{"compound": "Si2Te", "space_group": "P-1", "method": "hybrid DFT (HSE06)", "calculated band gap Eg [eV]": 0.47}
{"compound": "half-Heusler PdErSb", "method": "hybrid DFT (HSE06)", "remark": "4f levels left out", "calculated band gap Eg [eV]": 0.42, "lab value": "band gap = 0.28 eV (polycrystal, Arrhenius slope of high-temperature resistivity)"}
{"compound": "Bi2Mg2La", "space_group": "P-3m1", "method": "r²SCAN+rVV10", "calculated band gap Eg [eV]": 0.00}
{"compound": "KCs2SbCl6", "space_group": "Fm-3m", "method": "hybrid DFT (HSE06)", "calculated band gap Eg [eV]": 4.20}
{"compound": "Cu2InAlSeS3", "space_group": "P1", "method": "hybrid DFT (HSE06)", "calculated band gap Eg [eV]": 1.91}
{"compound": "Y7Pd8AuBi8", "space_group": "F-43m", "method": "hybrid DFT (HSE06)", "calculated band gap Eg [eV]": 0.00}
{"compound": "GaInTe3", "space_group": "Cc", "method": "hybrid DFT (HSE06)", "calculated band gap Eg [eV]": 1.37}
{"compound": "calcium orthovanadate (Ca3V2O8)", "space_group": "C2/m", "method": "r²SCAN+U", "calculated band gap Eg [eV]": 3.96, "lab value": "Ca3V2O8 (R3c): band gap = 3.55 eV (powder, UV-vis diffuse reflectance)"}
{"compound": "thorium sesquiselenide (Th2Se3)", "space_group": "Pnma", "method": "DFT (r2SCAN)", "calculated band gap Eg [eV]": 0.00}
{"compound": "InScS3", "space_group": "Cmc2_1", "method": "DD-r²SCANH with spin-orbit coupling", "calculated band gap Eg [eV]": 3.20}
{"compound": "Ga2SiTe", "space_group": "I-42d", "method": "DD-RSH-CAM with spin-orbit coupling", "calculated band gap Eg [eV]": 1.24}
{"compound": "IrSn8Ga15O32", "space_group": "P1", "method": "DFT (r2SCAN)", "calculated band gap Eg [eV]": 1.23}
{"compound": "barium aluminosilicate (BaAl2Si2O8)", "space_group": "P-3", "method": "hybrid DFT (HSE06)", "calculated band gap Eg [eV]": 6.75}
{"compound": "SnCa3N", "space_group": "Pm-3m", "method": "hybrid DFT (HSE06)", "calculated band gap Eg [eV]": 0.00}
{"compound": "MnCd31O16Te16", "space_group": "C2", "method": "hybrid DFT (HSE06)", "calculated band gap Eg [eV]": 0.42}
{"compound": "BaZr(BO3)2", "space_group": "R-3", "method": "DFT (r2SCAN)", "calculated band gap Eg [eV]": 4.88}
{"compound": "gallium germanium telluride (GaGeTe)", "space_group": "P-3m1", "method": "HSE06+D3", "calculated band gap Eg [eV]": 1.24}
{"compound": "SnAg2Te2S", "space_group": "Cc", "method": "DFT (r2SCAN)", "calculated band gap Eg [eV]": 0.00}
{"compound": "V16AsSe15", "space_group": "Cm", "method": "hybrid DFT (HSE06)", "calculated band gap Eg [eV]": 0.38}
{"compound": "Zr4RhN3", "space_group": "P6_3/mmc", "method": "DFT (r2SCAN)", "calculated band gap Eg [eV]": 0.00}
{"compound": "AgGaP2Se6", "space_group": "Pbca", "method": "hybrid DFT (HSE06)", "calculated band gap Eg [eV]": 2.49, "lab value": "band gap = 2.6 eV (α, orthorhombic)"}
{"compound": "ZrBa2S4", "space_group": "Pnma", "system": "no spin", "method": "r²SCANh", "calculated band gap Eg [eV]": 3.36}
{"compound": "Y2CaO4", "space_group": "Cmcm", "method": "hybrid DFT (HSE06)", "calculated band gap Eg [eV]": 4.72}
{"compound": "Ra3In4O9", "space_group": "R-3m", "method": "DFT (r2SCAN)", "calculated band gap Eg [eV]": 1.98}
{"compound": "orthorhombic Mn2GdO5", "method": "hybrid DFT (HSE06)", "calculated band gap Eg [eV]": 3.04}
{"compound": "Rh7Ag8SbS16", "space_group": "Cm", "method": "r²SCANh", "calculated band gap Eg [eV]": 0.13}
{"compound": "CdPdNd", "space_group": "P-62m", "method": "DFT (r2SCAN)", "remark": "4f levels left out", "calculated band gap Eg [eV]": 0.00}
{"compound": "Ga2FeF9", "space_group": "P-3m1", "method": "hybrid DFT (HSE06)", "calculated band gap Eg [eV]": 5.38}
{"compound": "α-gallia", "method": "G0W0 with spin-orbit coupling", "calculated band gap Eg [eV]": 5.22, "lab value": "band gap = 5.1 eV (α, corundum)"}
{"compound": "GeBrF", "space_group": "Pnma", "method": "hybrid DFT (HSE06)", "calculated band gap Eg [eV]": 4.21}
{"compound": "tetraphosphorus hexasulfide (P4S6)", "space_group": "P2_1/m", "method": "hybrid DFT (HSE06)", "calculated band gap Eg [eV]": 2.87}
{"compound": "BeK2Se2", "space_group": "Ibam", "method": "hybrid DFT (HSE06)", "calculated band gap Eg [eV]": 3.67}